First-principles data

| Crystal | Space group | System | Method | Remark | Result | experiment |
|---|---|---|---|---|---|---|
| SiO2 | Pna21 | (010) surface, 10.6 Å film | DFT (r2SCAN) | - | E_vac − E_VBM 8.35 eV | SiO2 (amorphous): ionisation energy = 9.4 eV |
| MnCoNi6 | P4/mmm, tetragonal | neutral Mn-on-Co antisite, 32-atom cell, from the pure elements | DFT-PBE | - | defect formation enthalpy ΔHf -0.53 eV | - |
| Au4Al5Ga3 | P-43m, cubic | neutral Al vacancy (site 2 of 3), 24-atom cell, from the pure elements | PBE+D3(BJ) | doubtful: it includes the strain energy of another functional's geometry | defect formation enthalpy ΔHf 1.49 eV | - |
| SnSi2C3 | Cmc21, orthorhombic | - | DFT-PBEsol | - | total (electronic + ionic) dielectric constant 12.2 | - |
| β-indium monoselenide | P63/mmc, hexagonal | Pb atom occupying an In lattice site, 6.25% Pb | PBE+D3 | doubtful: the moment doesn't fit the electron count, so bands are partly filled on this k-mesh | calculated E_gap (HOMO-LUMO) 0.000 eV | - |
| BaSrGa8 | C2/m, monoclinic | - | MACE-MPA-0 (machine-learned potential) | - | formation energy from the elements -0.44 eV atom⁻¹ | - |
| Rb2SbCl6 | - | film with its surfaces parallel to the (111) planes, about 12 Å thick | r²SCAN+D3(BJ) | - | E_vac − EF 5.27 eV | - |
| Ti4NbRu5 | P4/m, tetragonal | Mo atom occupying a Ti lattice site, 1 in 12 | DFT-PBEsol | - | substitution energy E_sub 2.33 eV | - |
| indium antimonide | - | film with its surfaces parallel to the (110) planes, about 12 Å thick, with Bi for the outermost Sb | DFT (r2SCAN) | - | E_vac − E_VBM 4.33 eV | - |
| In2AsSb | P3m1 | - | DFT (r2SCAN) | - | calculated VBM–CBM gap 0.00 eV | InAs0.50Sb0.50 (alloy, zinc blende, F-43m): band gap = 0.11 eV (film, 5 K, magneto-infrared transmission) |
| CaSO4 | Pmn21 | neutral S vacancy, 24-atom cell, from the pure elements | r²SCAN+D3(BJ)-ATM | doubtful: it includes the strain energy of another functional's geometry | defect formation enthalpy ΔHf 14.05 eV | - |
| HfSnPt2S8 | - | sheet | hybrid DFT (HSE06) | - | calculated VBM–CBM gap 1.95 eV | - |
| SnSi3C4 (11-20) surface | P3m1, trigonal | 6.4 Å film | DFT-PBE | - | E_surf 1.97 J/m^2 | - |
| MnFe2Co | P4mm | - | DFT-PBEsol | - | average volume per atom 10.9 Å^3/atom | - |
| NbMoAlC | P-6m2, hexagonal | Cd atom occupying an Al lattice site (next to 6 Al and 6 Nb), 25% Cd | DFT (r2SCAN) | - | density of states within about 0.4 eV of the Fermi energy 0.502 states/eV per atom | - |
| IrPtGe2 (010) surface | Pmn21, orthorhombic | 11.0 Å film | DFT (LDA) | - | E_surf 2.33 J/m^2 | - |
| Mg3ZnO4 | R-3m, rhombohedral | neutral Mg vacancy (site 1 of 2), 32-atom cell | DFT-PBEsol | - | average outward breathing displacement of the defect's nearest neighbours 0.128 Å; maximum host-atom displacement Δr_max 0.159 Å | - |
| Li2NbBiO6 | R-3 | (11-20) surface, 7.8 Å film | HSE06@PBE | - | calculated direct gap Eg,dir 2.583 eV | - |
| tetragonal silver gallium sulfide (110) surface | - | 6.0 Å film | DFT-PBEsol | - | E_surf 0.44 J/m^2 | - |
| rock-salt LaSb | Fm-3m | neutral La vacancy, 32-atom cell, La-rich | DFT (r2SCAN) | - | defect formation enthalpy ΔHf 6.20 eV | - |
| GaAlSb2 (100) surface | P-4m2, tetragonal | 19.6 Å film | HSE06@PBE | - | calculated VBM–CBM gap 1.14 eV | - |
| Cs4NaLi3Si2O8 | P1 | - | TPSS | doubtful: it includes the strain energy of another functional's geometry | alloy formation enthalpy from the P-1 parent compounds Cs2Li2SiO4 and Cs2Na2SiO4 15.91 meV atom⁻¹ | - |
| CuPt-ordered Ga2AsSb | - | - | AM05 | doubtful: it includes the strain energy of another functional's geometry | formation energy from the elements -0.19 eV atom⁻¹ | - |
| InGaSbAs (11-20) surface | P3m1, trigonal | 8.5 Å film | DFT-PBEsol | - | calculated VBM–CBM gap 1.02 eV | - |
| HfZrTi2O8 | P422, tetragonal | - | r²SCAN+rVV10 | - | average volume per atom 10.4 Å^3/atom | - |
| WSSe | Cm | sheet, 3 layers | r²SCAN+D3(BJ) | - | calculated VBM–CBM gap 1.20 eV | WSSe (P3m1): optical gap = 1.84 eV (film, 1 layer, photoluminescence band centre) |
| NbVN2 (11-20) surface | P-6m2, hexagonal | 5.7 Å film | DFT-PBE | - | E_surf 2.72 J/m^2 | - |
| Cu2WP2Cl2 | - | Nb atom occupying a W lattice site in a sheet, 1 in 4 | DFT (r2SCAN) | doubtful | electron affinity 4.13 eV | - |
| zirconium trichloride | P63/mcm, hexagonal | Hf atom occupying a Zr lattice site, under +1.6% of biaxial strain in the (0001) plane, 25% Hf | optB88-vdW | doubtful | density of states within about 0.4 eV of the Fermi energy 0.689 states/eV per atom | - |
| FeCo3Pd2 | P3m1, trigonal | Cu atom occupying a Fe lattice site (next to 6 Fe and 6 Pd), 25% Cu | DFT-PBEsol | - | density of states within about 0.4 eV of the Fermi energy 1.062 states/eV per atom; spin polarization near the Fermi level -44.40 %; total magnetic moment per cell 29.59 Bohr magnetons; maximum local spin moment 2.835 Bohr magnetons | - |
| Mg2ZnO3 | Immm | (010) surface, 4.3 Å film | PBE0@PBE | - | calculated VBM–CBM gap 4.66 eV | - |
| rutile SnO2 | P42/mnm | - | HSE06@PBE | - | calculated VBM–CBM gap 2.70 eV | band gap = 3.6 eV (bulk) |